- LiGaC4N4 in P-43m: PET-OMAD-S+D3(BJ) (machine-learned potential) bulk elastic modulus 31 GPa
- MgBe3Ge4P8 in C2, biaxially strained by -1.5% in the (001) plane: PBEsol harmonic average of the effective mass of holes over crystal directions 0.310 m_e, strain energy 4.858 meV per atom, average in-plane normal stress (+ tensile, − compressive) -2.774 GPa
- Mg2Ge3ZnO6 in Pm: HSE06+BSE median of the optical transition energies 5.530 eV
- Ba2UAu2S5 in C2/m: PBEsol heat of formation -1.29 eV per atom
- AgCuHgPbS4 in I-4: BEEF-vdW electronic density of states near the Fermi level (within about 0.2 eV) 0.197 states/eV per atom
- L12 TaRh3: PET-OMat-S (machine-learned potential) heat of formation -0.61 eV per atom
- Zr4Pt4SnGeSi2 in Pm, -2.4% [001] uniaxial strain: HSE06 (remark: doubtful) electron effective mass 0.97 m_e
- Zr2V4Mo2Si3Ge in C2: PET-OMAD-S (machine-learned potential) bulk elastic modulus 164 GPa
- SrAg4Ge3 in P4/mmm: HSE06 calculated electronic band gap 0.00 eV
- Y4BSeS2 in Cmmm: r²SCAN calculated electronic band gap 0.00 eV
- ScCo5 in P6/mmm: PBEsol ρ_calc 7.583 g/cm^3, average nearest-neighbor distance 2.415 Å, length of lattice vector a 4.684 Å, c-axis lattice parameter 3.914 Å, average distance from the Sc site to its 18 nearest neighbors 2.936 Å
- ScAuIn5 in P4/mmm: r²SCAN heat of formation -0.28 eV per atom
- W2MoS6 in P-6m2: optB86b-vdW calculated electronic band gap 0.97 eV
- Na2MgSnSSe3 in Cm: MS0 calculated minimum direct band gap 1.743 eV
- h-ZrRuP in P-62m: PBEsol volume 14.9 Å³/atom
- BeHg3STe3 in Amm2: HSE06 calculated minimum direct band gap 0.503 eV, harmonic average of the effective mass of holes over crystal directions 0.128 m_e
- UV2 in Fd-3m, +3% [001] uniaxial strain: r2SCAN+SOC volume 16.2 Å³/atom
- CsKGe2H6 in Pm: r2SCAN+rVV10 harmonic average of the effective mass of holes over crystal directions 1.111 m_e
- TaVPd in P4mm, at 1.5 GPa: r²SCAN length of lattice vector a 3.162 Å, c-axis lattice parameter 9.207 Å, ρ_calc 12.21 g/cm^3, average nearest-neighbor distance 2.659 Å, shortest Ta nearest-neighbour distance 2.694 Å, distance from tantalum to the furthest atom in its first coordination sphere 3.209 Å
- NiAs-type barium oxide, biaxially strained by -0.8% in the (11-20) plane: HSE06 volume 20.2 Å³/atom
- ZrTiTa2Si4Ge4 in Pmm2: MACE-MPA-0 (machine-learned potential) shear modulus (VRH average) 71.58 GPa, isotropic Young's modulus in the Voigt–Reuss–Hill (VRH) scheme 182.9 GPa, Poisson's ratio (Voigt–Reuss–Hill average) 0.278, longitudinal wave velocity of the polycrystalline aggregate 5.567 km/s, isotropic aggregate VS 3.087 km/s, Debye temperature from elastic constants 400.9 K
- CsCl-type TiAu: LDA (VWN) electronic density of states near the Fermi level (within about 0.2 eV) 1.784 states/eV per atom, average Fermi velocity 2.537 10⁵ m/s, spin polarisation near the Fermi level 8.51 %, largest on-site spin moment 0.187 μ_B; vs observed: TiAu (orthorhombic Pmma): ordered moment 0.15 μB (for Ti, neutron diffraction)
- PtPdV6Si4 in Pm: r²SCAN volume 13.4 Å³/atom
- Ba2PbZr3O9 in C2: ωB97X calculated electronic band gap 9.69 eV
- C20H18 in C2, 4.5 GPa: r2SCAN+D3(BJ) min. optical phonon freq. at Γ (imag. as negative) 75.48 cm^-1
- t-selenium, applied [11-20]–[0001] shear of +4.5%: rev-vdW-DF2 (remark: doubtful: it relaxed to a cell whose proportions differ from the given one's by over 8%) harmonic average of the effective mass of holes over crystal directions 0.193 m_e, median of the optical transition energies 2.271 eV, strain energy 5.375 meV per atom, shearing stress 1.508 GPa; vs observed: unstrained Se (trigonal, P3121): hole mass 1.4 m_e (density-of-states)
- HfTaCSi in R3m: PBEsol heat of formation -0.61 eV per atom
- Mn2Co3PtNi2 in Pmm2: r2SCAN+rVV10 heat of formation -0.17 eV per atom
- Cd3HgS4 in R3m, +3% biaxial strain in the (11-20) plane, other dimensions held: HSE06 calculated electronic band gap 1.27 eV
- Ag6Cu3AlIn2 in C2/m: LDA (remark: doubtful: it includes the strain energy of another functional's geometry) heat of formation 0.01 eV per atom
- Mg2PbHg4Te7 in R3m: r²SCAN (remark: doubtful: the gap is so narrow that the bands may be inverted) harmonic average of the effective mass of holes over crystal directions 0.121 m_e
- Ag5Pt4Ni in Pmmm: HSEsol magnetization M 0.10 μ_B/atom